Simulation summary

Mg5CdP2N2 (P4/mmm) by r2SCAN+rVV10 -> net magnetic moment μ 0.00 μ_B/atom
ganomalite (Ca5Pb9MnSi9O33) by r²SCAN -> volume per atom 14.9 Å³/atom [experiment: volume 14.93 Å³/atom (diffraction)]